Calculated properties

CaCuP2O7 in P2_1/c, no. 14 / r2SCANh / calculated minimum vertical gap between the valence and conduction bands: 3.23 eV
scheelite-type PbMoO4 / HSE06, corrected for spin-orbit coupling / calculated minimum vertical gap between the valence and conduction bands: 3.95 eV
B3 BeTe, using the r²SCAN-relaxed structure / G0W0@PBE / calculated minimum vertical gap between the valence and conduction bands: 4.88 eV; vs measured: smallest direct gap = 4.1 eV (298 K)
magnesite (MgCO3) in R-3c / HSE06+D3 / calculated minimum vertical gap between the valence and conduction bands: 7.78 eV
Ba2YInTe5 in Cmc2_1, no. 36, lattice parameters and atomic positions from r2SCAN+rVV10 / r2SCAN0 / calculated minimum vertical gap between the valence and conduction bands: 2.24 eV; vs measured: band gap = 1.36 eV (powder, diffuse reflectance)
orthorhombic CsPbBr3 in Pnma, on the r2SCAN+rVV10 structure / LAK (remark: it relaxed far from the starting structure) / calculated minimum vertical gap between the valence and conduction bands: 2.62 eV
orthorhombic PdS2 / HSEsol / calculated minimum vertical gap between the valence and conduction bands: 2.02 eV
defect chalcopyrite HgGa2Se4, lattice parameters and atomic positions from r2SCAN+rVV10 / r2SCANh / calculated minimum vertical gap between the valence and conduction bands: 1.95 eV; vs measured: smallest direct gap = 1.95 eV (thiogallate, 300 K, optical)
Rb2CO3 in P2_1/c, no. 14 / DFT (PBE) / calculated minimum vertical gap between the valence and conduction bands: 3.24 eV
chalcopyrite AgGaSe2 in I-42d, on the r2SCAN structure / HISS / calculated minimum vertical gap between the valence and conduction bands: 1.83 eV; vs measured: band gap = 1.7 eV (optical absorption edge)
vacancy-ordered double perovskite Cs2SnBr6 in Fm-3m, no. 225, lattice parameters and atomic positions from r2SCAN+rVV10 / G0W0@r2SCAN / calculated minimum vertical gap between the valence and conduction bands: 3.59 eV
fluorite-type SrCl2 in Fm-3m / PBE0 / calculated minimum vertical gap between the valence and conduction bands: 7.58 eV; vs measured: band gap = 7.5 eV (Cl K and L2)
GaCl3 in C2/m, no. 12 / revTPSS / calculated minimum vertical gap between the valence and conduction bands: 4.74 eV
SmAlO3 in Pnma / HSE06+D3 (remark: 4f levels left out) / calculated minimum vertical gap between the valence and conduction bands: 6.24 eV
ZrW2O8 in P2_13, no. 198 / r2SCANh / calculated minimum vertical gap between the valence and conduction bands: 5.12 eV; vs measured: band gap = 4.0 eV
BiSeI in Pnma, no. 62, lattice parameters and atomic positions from r2SCAN+rVV10 / DD-r2SCANH with spin-orbit coupling / calculated minimum vertical gap between the valence and conduction bands: 1.58 eV; vs measured: BiSeI (Pnma): smallest direct gap = 1.39 eV (film, room-temperature photoluminescence peak)
cerussite (PbCO3) / vdW-DF3-opt2 / calculated minimum vertical gap between the valence and conduction bands: 3.32 eV; vs measured: band gap = 4.4 eV
NaIn(TeO3)2 in Pbca, no. 61, using the r²SCAN-relaxed structure / hybrid DFT (HSE06) / calculated minimum vertical gap between the valence and conduction bands: 4.34 eV
1T-FeI2, at the r2SCAN+U+rVV10 geometry / HLE17 / calculated minimum vertical gap between the valence and conduction bands: 1.01 eV
hexagonal InGaO3 in P63/mmc / HSEsol / calculated minimum vertical gap between the valence and conduction bands: 3.65 eV; vs measured: InGaO3 (β-Ga2O3 type, C2/m): band gap = 3.3 eV (approximate)
half-Heusler ZrCoSb in F-43m, no. 216 / HSEsol / calculated minimum vertical gap between the valence and conduction bands: 2.56 eV
TbInO3 in P6_3cm, no. 185 / revPBE+D3 (remark: 4f levels left out) / calculated minimum vertical gap between the valence and conduction bands: 2.29 eV
orthorhombic GeS in Pnma, on the r2SCAN+rVV10 structure / evGW0 / calculated minimum vertical gap between the valence and conduction bands: 1.89 eV; vs measured: smallest direct gap = 1.6 eV (single crystal, room-temperature absorption)
NaYTe4O10 in P4_2/nbc, no. 133, using the r²SCAN-relaxed structure / DD-r2SCANH with spin-orbit coupling / calculated minimum vertical gap between the valence and conduction bands: 5.68 eV